fluorite-type NiSi$_2$, -1.5% uniaxial strain along [001]
functional: GGA-PBE
remark: without LO-TO splitting
top zone-centre optical mode: 335 cm-1

Nb$_2$S$_5$ (I4/mmm, tetragonal)
functional: SevenNet-l3i5 (machine-learned potential)
remark: without LO-TO splitting
top zone-centre optical mode: 480 cm-1

zinc-blende CdTe (F-43m), +1% uniaxial strain along [111]
functional: GGA-PBEsol
remark: without LO-TO splitting
top zone-centre optical mode: 141 cm-1
observed: unstrained CdTe (F-43m): highest zone-centre phonon = 141 cm⁻¹ (Raman scattering)

rock-salt HfC (Fm$\bar{3}$m, cubic), +2% uniaxial strain along [001], other dimensions held
functional: GGA-PBEsol
remark: without LO-TO splitting
top zone-centre optical mode: 465 cm-1

Cd$_2$YNbO$_6$ (Cc, monoclinic)
functional: MACE-MPA-0 (machine-learned potential)
remark: without LO-TO splitting
top zone-centre optical mode: 714 cm-1

hcp K (P6$_3$/mmc, hexagonal)
functional: GGA-PBE
remark: without LO-TO splitting
top zone-centre optical mode: 74 cm-1

Al$_5$P$_4$As (I$\bar{4}$, tetragonal), on the lattice of Al5P4Sb
functional: GFN1-xTB (tight binding)
remark: without LO-TO splitting
top zone-centre optical mode: 384 cm-1

Zn$_2$SSe (P3m1, trigonal), at 2 GPa
functional: r2SCAN+D3(BJ)
remark: without LO-TO splitting
top zone-centre optical mode: 350 cm-1

KBeN (Cmce, orthorhombic)
functional: PET-MAD-S 1.6 (machine-learned potential)
remark: without LO-TO splitting
top zone-centre optical mode: 928 cm-1

Li$_2$TaNbO$_6$ (Amm2, orthorhombic), at 5 GPa
functional: GGA-PBEsol
remark: without LO-TO splitting
top zone-centre optical mode: 912 cm-1

cobalt blue (CoAl$_2$O$_4$)
functional: GGA-PBEsol
remark: not the ground state; without LO-TO splitting
top zone-centre optical mode: 753 cm-1
observed: highest zone-centre phonon = 755 cm⁻¹ (single crystal, Raman)

PbSnSSe (P4/mmm, tetragonal), +2% uniaxial strain along [110]
functional: GGA-PBE
remark: without LO-TO splitting
top zone-centre optical mode: 103 cm-1

ScF$_3$ (R$\bar{3}$c, rhombohedral)
functional: GGA-PBEsol
remark: without LO-TO splitting
top zone-centre optical mode: 637 cm-1
observed: ScF3 (Pm-3m): highest zone-centre phonon = 520 cm⁻¹ (powder, infrared absorption band)

Ni$_3$Cu$_4$ (I4/mmm, tetragonal)
functional: MACE-MPA-0 (machine-learned potential)
remark: without LO-TO splitting
top zone-centre optical mode: 256 cm-1

MgSn (R$\bar{3}$m, rhombohedral)
functional: r²SCAN
remark: without LO-TO splitting
top zone-centre optical mode: 260 cm-1

Co7Cu (C2/m)
functional: MACE-MPA-0 (machine-learned potential)
remark: without LO-TO splitting
top zone-centre optical mode: 244 cm-1

AlZr (P-6m2)
functional: r²SCAN
remark: without LO-TO splitting
top zone-centre optical mode: 305 cm-1

TiNbMo2 (Fm-3m)
functional: MACE-MPA-0 (machine-learned potential)
remark: without LO-TO splitting
top zone-centre optical mode: 239 cm-1

rock-salt VC (Fm-3m)
functional: RPBE
remark: without LO-TO splitting
top zone-centre optical mode: 527 cm-1

SnSiO4 (Cmmm)
functional: GGA-PBE
remark: without LO-TO splitting
top zone-centre optical mode: 802 cm-1

α-B (R-3m), -0.75% uniaxial strain along [1-100]
functional: r²SCAN
remark: without LO-TO splitting
top zone-centre optical mode: 1197 cm-1

Ag2CoSn (F-43m)
functional: MACE-MPA-0 (machine-learned potential)
remark: without LO-TO splitting
top zone-centre optical mode: 160 cm-1

Sr2LaTaP4 (C2/m)
functional: MACE-MPA-0 (machine-learned potential)
remark: without LO-TO splitting
top zone-centre optical mode: 282 cm-1

MnRu3 (P4/mmm)
functional: GGA-PBEsol
remark: doubtful; without LO-TO splitting
top zone-centre optical mode: 261 cm-1